First-principles data

PBEsol run on cubic Laves phase uranium dialuminide, +0.8% uniaxial strain parallel to [001] finished: cell volume per atom = 18.5 Å3/atom
r2SCAN run on LaAlP₂O₆ (#166) (remark: doubtful) finished: conduction-band effective mass = 8.73 m_0
MS-B86bl run on HfCuSn (#62) (remark: doubtful: it includes the strain energy of another functional's geometry) finished: formation energy = -0.34 eV atom⁻¹
HISS run on NpBr₄ (neptunium tetrabromide) (#141) finished: largest atomic spin magnetic moment = 2.975 μ_B
PBEsol+DMFT run on Ir3Co4 (R3m) finished: maximum dynamically screened moment of a d shell in the paramagnetic state = 0.890 μ_B, largest instantaneous d-shell moment m_inst = 1.655 μ_B, quasiparticle mass enhancement = 1.957
r2SCAN run on CsTiI₃ (#194) (remark: doubtful: it includes the strain energy of another functional's geometry) finished: formation energy = -1.40 eV atom⁻¹
SCAN0 run on Na₂MgIBr₃ (#71), under 1.5 GPa finished: calculated direct band gap = 5.783 eV, median optical excitation energy = 9.962 eV
LDA run on As₂SO₂ (#5), +1.5% equibiaxial strain in (001) finished: conduction-band effective mass = 0.82 m_0
PBEsol+SOC run on BaCoC2O6 (R-3m), spins alternating (10-10) planes finished: largest atomic spin magnetic moment = 2.572 μ_B, maximum absolute local orbital moment = 0.148 μ_B
HSE06 run on antiferroelectric PZO, +3% equibiaxial strain in (001) finished: cell volume per atom = 14.9 Å3/atom [experiment: unstrained PbZrO3 (Pbam): volume = 14.27 Å³/atom (100 K, diffraction)]
PET-OMAD-S (machine-learned potential) run on TaSn₂ (#180) finished: Debye temperature derived from elastic moduli = 302.8 K
HSE06 run on CaIrO3-type magnesium metagermanate, +2% equibiaxial strain in (100) finished: calculated direct band gap = 4.438 eV, median optical excitation energy = 12.41 eV [experiment: unstrained MgGeO3 (Pbca): optical gap = 5.68 eV (polycrystal, 295 K, diffuse reflectance)]
PET-OMat-S (machine-learned potential) run on CdScPdNi (#216) finished: formation energy = -0.49 eV atom⁻¹
PET-MAD-S 1.6 (machine-learned potential) run on CaYAu₂Sn₂ (#164) (remark: without LO-TO splitting) finished: highest-frequency Γ mode without LO–TO splitting = 188 cm⁻¹
HSE06 run on AgZnNbO₄ (#82), +1.5% equibiaxial strain in (001) finished: unit-cell parameter a = 5.303 Å, unit-cell parameter c = 8.504 Å, volumetric mass density = 4.585 g/cm3, average nearest-neighbour interatomic distance = 1.941 Å, min. Ag–1NN distance = 2.415 Å, d_max from Ag to its first coordination shell = 2.415 Å
HSE06 run on MgZnV2O6 (Amm2), spins 120° spiral finished: net magnetization = 0.00 μ_B/atom
rev-vdW-DF2 run on Sn₅SiC₄ (#160), under 8 GPa (remark: doubtful: the k-mesh, or the interpolation on it, may be too coarse) finished: mean density of states in a window of roughly ±0.2 eV centred on E_F = 0.361 states/eV per atom
MACE-MPA-0+D3(BJ) (machine-learned potential) run on In3GaTeSe2S (P2/m), +0.75% shear strain between [100] and [010] finished: total energy per atom referenced to zero strain = 0.093 meV/atom, τ = 0.145 GPa
MACE-MPA-0 (machine-learned potential) run on LaZr₂Sn (#63) finished: Voigt–Reuss–Hill shear modulus = 26.03 GPa, VRH-averaged elastic modulus E = 68.68 GPa, VRH Poisson's ratio = 0.319, aggregate compressional wave velocity V_P = 3.868 km s⁻¹, S-wave velocity of the polycrystalline material = 1.993 km s⁻¹, Debye temperature derived from elastic moduli = 219.1 K
HSE12 run on CaAgBi₂ (#129) finished: calculated band gap E_g = 0.00 eV
HSE06 run on Al₂SSe₂ (#109), under 2 GPa finished: unit-cell parameter a = 6.863 Å, unit-cell parameter c = 10.92 Å, volumetric mass density = 3.151 g/cm3, average nearest-neighbour interatomic distance = 2.273 Å, min. S–1NN distance = 2.197 Å, d_max from S to its first coordination shell = 2.197 Å
PET-OMat-S (machine-learned potential) run on Ta₂W₃TiC₆ (#99) (remark: without LO-TO splitting) finished: highest-frequency Γ mode without LO–TO splitting = 695 cm⁻¹
PET-OMAD-S (machine-learned potential) run on InGa4P2As3 (Imm2), -1.5% biaxial strain in the (001) plane finished: cell volume per atom = 22.3 Å3/atom
HSE06 run on Li2AgAsI6 (R-3) finished: calculated direct band gap = 2.854 eV, m_h* (harmonic average over directions) = 0.626 m_0